{"formula": "MnFe4 intermetallic", "sg": "R-3m", "case": "Cr_{Mn}, 1 in 7", "xc": "r2SCAN", "remark": "doubtful", "near-Fermi-level density of states (DOS, window half-width ≈ 0.4 eV) [states/eV per atom]": 0.740, "spin polarisation near the Fermi level [%]": -58.25, "net spin magnetisation per cell [μ_B]": 91.79, "maximum site-projected spin moment [μ_B]": 3.495}
{"formula": "Ag2CuSn", "sg": "Pmmn", "case": "(100) surface, 6.9 Å film", "xc": "PBEsol", "surface energy [J/m²]": 0.9}
{"formula": "ordered CdS0.2Te0.8", "sg": "I-4m2", "case": "(1 0 0) surface plane, 6.8 Å film", "xc": "HLE16", "IP [eV]": 6.6}
{"formula": "Ca3IrSn3 intermetallic", "sg": "C2/m", "xc": "PBEsol", "near-Fermi-level density of states (DOS, window half-width ≈ 0.4 eV) [states/eV per atom]": 0.446}
{"formula": "Pb3Se2Te", "sg": "P-3m1", "xc": "r2SCAN", "lattice constant a [Å]": 4.453, "c [Å]": 10.89, "density ρ [g/cc]": 8.052, "nearest-neighbor distance averaged over all atoms [Å]": 3.125, "closest atom–atom distance [Å]": 3.101}
{"formula": "cesium titanium telluride CsTiTe2", "sg": "C2/c", "case": "Cs_{i}^{0}, 32-atom cell", "xc": "r2SCAN+D3(BJ)", "computed width of the largest electronic gap close to E_F [eV]": 0.601, "computed HOMO-LUMO energy gap ΔE_HL [eV]": 0.000}
{"formula": "SrTl intermetallic", "case": "(110)-oriented film, about 8 Å thick, with Mg for the outermost Sr", "xc": "PBEsol", "remark": "doubtful", "near-Fermi-level density of states (DOS, window half-width ≈ 0.2 eV) [states/eV per atom]": 0.720}
{"formula": "TiPt2 intermetallic", "sg": "Immm", "case": "(0 1 0) surface plane, 11.3 Å film", "xc": "r2SCAN", "nearest-neighbor distance averaged over all atoms [Å]": 2.652, "height difference between the highest and lowest nuclei in the film [Å]": 9.300, "closest atom–atom distance [Å]": 2.585}
{"formula": "ordered Mg3In0.5Al0.5", "sg": "P4/mmm", "xc": "HSEsol", "near-Fermi-level density of states (DOS, window half-width ≈ 0.4 eV) [states/eV per atom]": 0.369}
{"formula": "ordered Mg0.25Zn0.75O", "sg": "Cmcm", "case": "(1 1 0) surface plane, 11.0 Å film", "observed": "Mg0.25Zn0.75O (alloy, P63mc): band gap 3.83 eV (film, optical absorption)", "xc": "HSE12s", "computed lowest direct band-gap energy E_dir [eV]": 3.555}
{"formula": "La4N2O3", "sg": "C2/m", "xc": "SevenNet-0+D3(BJ) (machine-learned potential)", "ΔH_f [eV per atom]": -2.5}
{"formula": "Ni2AgSn4 intermetallic", "sg": "R-3m", "xc": "PBEsol", "lattice constant a [Å]": 4.217, "c [Å]": 26.53}
{"formula": "RbSnSe2S", "sg": "P-1", "case": "Te_{S}, 10% Te", "xc": "r2SCAN", "lattice constant a [Å]": 6.960, "length of lattice vector b [Å]": 7.382, "c [Å]": 7.951, "mean distance between the dopant and its 2 nearest neighbours [Å]": 2.818, "relative change in volume per atom [%]": 1.436}
{"formula": "zirconium iridium phosphide Zr2IrP", "sg": "P-1", "xc": "r2SCAN", "lattice constant a [Å]": 3.819, "length of lattice vector b [Å]": 5.321, "c [Å]": 7.595}
{"formula": "Ga2STe2", "sg": "Imm2", "xc": "HSE06", "computed width of the largest electronic gap close to E_F [eV]": 2.353, "computed HOMO-LUMO energy gap ΔE_HL [eV]": 2.353}
{"formula": "Zr2ZnSi", "sg": "Amm2", "case": "neutral Zr vacancy (next to 3 Si and 4 Zn), 28-atom cell", "xc": "r2SCAN", "mean radial displacement of the defect's first coordination shell (positive outward) [Å]": -0.112, "maximum host-atom displacement Δr_max [Å]": 0.242}